Simulation summary

tetragonal ordered In0.5Al0.5N (space group I-42d, No. 122), uniaxial [001] strain of -1% by AM05 → volume per atom 12.7 Å³ per atom
Ti2CoAl3 (space group R-3m), at 4 GPa by r²SCAN → volume per atom 14.2 Å³ per atom
SnGeS4 (space group I-4), +1.5% biaxial strain in the (100) plane by sX-LDA → volume per atom 24.9 Å³ per atom
Cs2PdClBr3 (space group Amm2) by r²SCAN+SOC → volume per atom 41.4 Å³ per atom
tetragonal CsCdAs (space group P4/nmm, No. 129) by LAK → volume per atom 33.5 Å³ per atom
HfNiCuIn (space group F-43m), -2% biaxial strain in the (001) plane by MS0 → volume per atom 15.0 Å³ per atom
tetragonal ordered Hf0.75Zr0.25O2 (space group P-4m2, No. 115), -2.25% isotropic strain within the (100) plane by LDA → volume per atom 10.4 Å³ per atom
rhombohedral ordered In0.75Ga0.25Se (space group R3m, No. 160), -1.5% isotropic strain within the (0001) plane by HSE06+D3(BJ) → volume per atom 26.4 Å³ per atom
cadmoselite (CdSe), +2% isotropic strain within the (10-10) plane by PET-OMat-S (machine-learned potential) → volume per atom 30.5 Å³ per atom [measured: unstrained CdSe (P63mc): volume = 28.05 Å³/atom (diffraction)]
B3 BeS, -3% isotropic strain within the (001) plane by PET-OMat-S (machine-learned potential) → volume per atom 14.0 Å³ per atom
tetragonal BeLiVO4 (space group I-4, No. 82), +1.5% isotropic strain within the (100) plane by optB88-vdW → volume per atom 11.3 Å³ per atom
tetragonal ordered CsCaAs0.5Sb0.5 (space group P4mm, No. 99) by PBEsol → volume per atom 38.8 Å³ per atom
La3As2O (space group Immm) by HSE06 → volume per atom 25.2 Å³ per atom
orthorhombic Cs2Pt3Se4 (space group Fmmm, No. 69) by PBEsol → volume per atom 28.7 Å³ per atom
rhombohedral NaNCO (space group R3m, No. 160), P = 2.5 GPa by PET-MAD-S 1.6 (machine-learned potential) → volume per atom 12.9 Å³ per atom [measured: NaNCO (R3m) at ambient pressure: volume = 13.93 Å³/atom (diffraction)]
rhombohedral Sr3W2O9 (space group R-3m, No. 166) by HSE06 → volume per atom 12.8 Å³ per atom